Q: What does MACE-MPA-0 (machine-learned potential) give for Cd$_2$Mn$_2$PAs (P4mm) (remark: without LO-TO splitting)?
A: The top zone-centre optical mode is 301 cm-1.

Task: estimate the MACE-MPA-0 (machine-learned potential) result for antiperovskite Ca3PbO (Pm-3m) (-1% uniaxial strain along [110]) (remark: without LO-TO splitting).
Answer: top zone-centre optical mode 255 cm-1

Q: What does MACE-MPA-0 (machine-learned potential) give for Sc$_2$AuCdGe$_2$ (Pmm2) (remark: without LO-TO splitting)?
A: The top zone-centre optical mode is 223 cm-1.

Q: What does PET-OMat-S (machine-learned potential) give for L10 NiFe (P = 3 GPa) (remark: without LO-TO splitting)?
A: The top zone-centre optical mode is 294 cm-1.

Q: What does LDA give for w-InN ([0001], [1$\bar{1}$00] shear strain component = +3.6%) (remark: without LO-TO splitting)?
A: The top zone-centre optical mode is 581 cm-1.
Experimentally, InN (F-43m) has a highest zone-centre phonon of 457 cm⁻¹ (film, Raman scattering).

Q: What does r2SCAN give for 2H-InAs (remark: without LO-TO splitting)?
A: The top zone-centre optical mode is 212 cm-1.
Experimentally, InAs (P63mc) has a highest zone-centre phonon of 217.2 cm⁻¹ (nanostructure, 78 K, Raman scattering).

Q: What does SevenNet-0 (machine-learned potential) give for NaCa (P4/mmm) (with the lattice vectors of SrCa) (remark: without LO-TO splitting)?
A: The top zone-centre optical mode is 99 cm-1.

Q: What does Stillinger-Weber (force field) give for CdZnS2 (P-4m2) (remark: without LO-TO splitting)?
A: The top zone-centre optical mode is 450 cm-1.

Q: What does PET-OMat-S (machine-learned potential) give for BAlP2 (P-4m2) (+1.5% shear strain between [110] and [001]) (remark: without LO-TO splitting)?
A: The top zone-centre optical mode is 669 cm-1.

Q: What does PET-MAD-S 1.6 (machine-learned potential) give for Li2GeWO6 (P4/m) (remark: without LO-TO splitting)?
A: The top zone-centre optical mode is 887 cm-1.

Q: What does PBEsol give for Mg2SSe (P-4m2) (-0.5% uniaxial strain along [110]) (remark: without LO-TO splitting)?
A: The top zone-centre optical mode is 327 cm-1.

Q: What does r2SCAN give for AuMnSi (F$\bar{4}$3m) (remark: without LO-TO splitting)?
A: The top zone-centre optical mode is 225 cm-1.

Q: What does MACE-MPA-0 (machine-learned potential) give for wurtzite InSb (P63mc) (+0.5% biaxial strain in the (11-20) plane) (remark: without LO-TO splitting)?
A: The top zone-centre optical mode is 171 cm-1.
When unstrained InSb (zinc blende, F-43m) is measured, the highest zone-centre phonon is 180 cm⁻¹ (Raman spectroscopy).

Q: What does MACE-MPA-0 (machine-learned potential) give for TiTaNb$_5$N$_7$ (Cm) (remark: without LO-TO splitting)?
A: The top zone-centre optical mode is 546 cm-1.

Task: estimate the PBE+D3 result for wurtzite AlN (P63mc) (+0.8% biaxial strain in the (11-20) plane) (remark: without LO-TO splitting).
Answer: top zone-centre optical mode 715 cm-1
Experimentally, AlN (F-43m) has a highest zone-centre phonon of 646 cm⁻¹ (film, infrared spectroscopic ellipsometry).

Task: estimate the PBE+D3(BJ) result for alpha-PbO (P4/nmm) (-1.5% biaxial strain in the (001) plane) (remark: without LO-TO splitting).
Answer: top zone-centre optical mode 418 cm-1

Q: What does PBEsol give for Li3Bi (P63/mmc) (remark: without LO-TO splitting)?
A: The top zone-centre optical mode is 405 cm-1.

Q: What does PET-MAD-S 1.6+D3(BJ) (machine-learned potential) give for Janus SnSSe (P3m1) (remark: without LO-TO splitting)?
A: The top zone-centre optical mode is 323 cm-1.

Task: estimate the PET-OMat-S (machine-learned potential) result for TaNb$_3$As$_2$P$_2$ (Cm) (remark: without LO-TO splitting).
Answer: top zone-centre optical mode 378 cm-1

Task: estimate the r2SCAN result for SnSiO$_4$ (F$\bar{4}$3m) (remark: without LO-TO splitting).
Answer: top zone-centre optical mode 1108 cm-1

Task: estimate the MACE-MPA-0 (machine-learned potential) result for VMoP$_2$ (P$\bar{6}$m2) (remark: without LO-TO splitting).
Answer: top zone-centre optical mode 394 cm-1

Task: estimate the SevenNet-l3i5 (machine-learned potential) result for Y$_6$InGaN$_8$ (C2/m) (remark: without LO-TO splitting).
Answer: top zone-centre optical mode 575 cm-1

Q: What does MACE-MPA-0 (machine-learned potential) give for Co$_3$Ni$_2$Si$_{10}$ (Immm) (remark: without LO-TO splitting)?
A: The top zone-centre optical mode is 363 cm-1.

Task: estimate the PET-OMAD-S (machine-learned potential) result for CaCdO$_2$ (P4/mmm) (ε$_{biax}$ = +2.4% in the (001) plane) (remark: without LO-TO splitting).
Answer: top zone-centre optical mode 416 cm-1